orthorhombic ZrS2 (space group Pca21, #29), +1.5% uniaxial strain along [100] | GFN1-xTB (tight binding) | hole mass (harmonic mean over directions) 0.758 m_e | energy relative to the unstrained cell 1.217 meV/atom | uniaxial stress, positive in tension 1.236 GPa
trigonal SrSi2 (space group P-3m1, #164) | PBE | density 3.361 g/cm³ | mean distance to the nearest neighbour 2.681 Å | lattice constant a 3.985 Å | lattice constant c 5.165 Å | mean distance from the Sr site to its 6 nearest neighbours 3.173 Å; vs observed: SrSi2 (cubic, P4332): density = 3.35 g/cm³
NiPt (space group Pm-3m) | revPBE | density of states within about 0.2 eV of the Fermi level 1.610 states/eV per atom | mean Fermi velocity 3.326 10⁵ m/s
tetragonal Sr4Bi2O (space group I4/mmm, #139) | PBE+D3(BJ) | computed band gap 0.94 eV
orthorhombic ordered GeS0.5Se0.5 (space group Pmn21, #31) | LDA | electron effective mass 0.21 electron masses
tetragonal TaAg (space group P4/nmm, #129) | PBEsol | density of states within about 0.2 eV of the Fermi level 0.807 states/eV per atom | mean Fermi velocity 4.197 10⁵ m/s
rhombohedral ordered RuGe0.75Si0.25 (space group R3, #146), +2% biaxial strain in the (0001) plane | PET-OMat-S+D3(BJ) (machine-learned potential) | energy relative to the unstrained cell 12.39 meV/atom | mean in-plane stress, positive in tension 6.983 GPa
rhombohedral CuInBr4 (space group R-3m, #166) | PBEsol | computed smallest direct gap 1.012 eV
tetragonal Na2CuInP2 (space group P-4m2, #115) | PW91 | formation energy -0.28 eV per atom
tetragonal Fe2CoPd2 (space group I4mm, #107) | WC | density of states within about 0.2 eV of the Fermi level 0.652 states/eV per atom | spin polarisation near the Fermi level -56.26 % | largest spin moment on one atom 2.891 μB
rhombohedral In2Ga5As7 (space group R3m, #160), +1% biaxial strain in the (0001) plane | PBE | computed band gap 0.00 eV
Ga8As5Sb3 (space group Cm), +1% uniaxial strain along [001] | PBE+D3 | computed band gap 0.00 eV
GeBi2SeTe3, two-dimensional (2D) nanosheet | PBE (remark: doubtful) | ionization energy 5.17 eV
trigonal ordered W0.5Mo0.5S0.5Se1.5 (space group P3m1, #156), +1.5% biaxial strain in the (0001) plane | PET-OMat-S+D3(BJ) (machine-learned potential) | energy relative to the unstrained cell 6.258 meV/atom | mean in-plane stress, positive in tension 3.361 GPa
hexagonal W3NbS8 (space group P-6m2, #187), +3% biaxial strain in the (0001) plane, other dimensions held | PBE | computed band gap 0.00 eV
rhombohedral Bi3Sb5 (space group R3m, #160) | SevenNet-l3i5 (machine-learned potential) | elastic constant C44 16.09 GPa
monoclinic ordered Si0.5Ge0.5 (space group Pm, #6) | r2SCAN | bulk modulus 86 GPa
rhombohedral ordered Zr1.5Ti1.5Hg (space group R32, #155), +2% biaxial strain in the (10-10) plane | rSCAN | density of states within about 0.2 eV of the Fermi level 0.711 states/eV per atom
orthorhombic ordered Sc0.5In0.5N (space group Pmm2, #25), +0.75% biaxial strain in the (001) plane | MACE-MPA-0 (machine-learned potential) | energy relative to the unstrained cell 1.623 meV/atom | mean in-plane stress, positive in tension 2.801 GPa
hexagonal ordered KCd0.5Zn0.5Sb (space group P-6m2, #187) | PET-MAD-S 1.6 (machine-learned potential) | lowest optical phonon at the zone centre (negative if imaginary) 39.39 cm⁻¹
monoclinic Ba2FeO3 (space group C2/c, #15) | r2SCAN | largest spin moment on one atom 3.430 μB
rhombohedral ordered InAl0.5Ga0.5O3 (space group R3, #146), +1.5% shear strain between [1-100] and [0001] | PBEsol | mean distance to the nearest neighbour 1.955 Å | shortest distance from Al to its first shell of neighbours 1.887 Å | longest distance from Al to its first shell of neighbours 2.008 Å
tetragonal CaHoFe4Ge4 (space group P4/mmm, #123) | PBE | volume 16.3 Å³ per atom
alpha-GeTe (space group R3m, #160), at 3 GPa | SCAN | volume 25.1 Å³ per atom; vs observed: GeTe (Fm-3m) at ambient pressure: volume = 27.16 Å³/atom (diffraction)
trigonal ordered Cd0.5Zn0.5S (space group P3m1, #156), P3m1 order with 25% unlike pairs | r2SCAN | lattice constant a 3.965 Å | lattice constant c 13.16 Å | density 4.483 g/cm³ | mean distance to the nearest neighbour 2.403 Å
trigonal Ti2ZrCN2 (space group P3m1, #156), +2% uniaxial strain along [1-100] | r2SCAN | volume 10.8 Å³ per atom
hexagonal Ba2H3NO6 (space group P-62m, #189), +2% uniaxial strain along [0001] | HSE06@PBE | computed smallest direct gap 4.512 eV
Y3AlN4 (space group R-3m), on the lattice of Y3ScN4 | SevenNet-0 (machine-learned potential) | bulk modulus 136 GPa
tetragonal ordered In0.5Ga0.5N (space group P-4m2, #115), +0.5% biaxial strain in the (001) plane | PBEsol (remark: without LO-TO splitting) | highest zone-center phonon 607 cm⁻¹
tetragonal BaAl2HfO6 (space group P4/mmm, #123), at 1.5 GPa | r2SCAN (remark: doubtful) | lattice constant c 7.419 Å
cubic ordered NiIn1.25Ga0.75 (space group P-43m, #215) | r2SCAN | formation energy -0.19 eV per atom
rhombohedral In4BN3As2 (space group R3m, #160) | PBE | density 5.805 g/cm³ | mean distance to the nearest neighbour 2.139 Å | lattice constant a 3.748 Å | lattice constant c 46.70 Å | mean distance from the B site to its first shell of neighbours 1.420 Å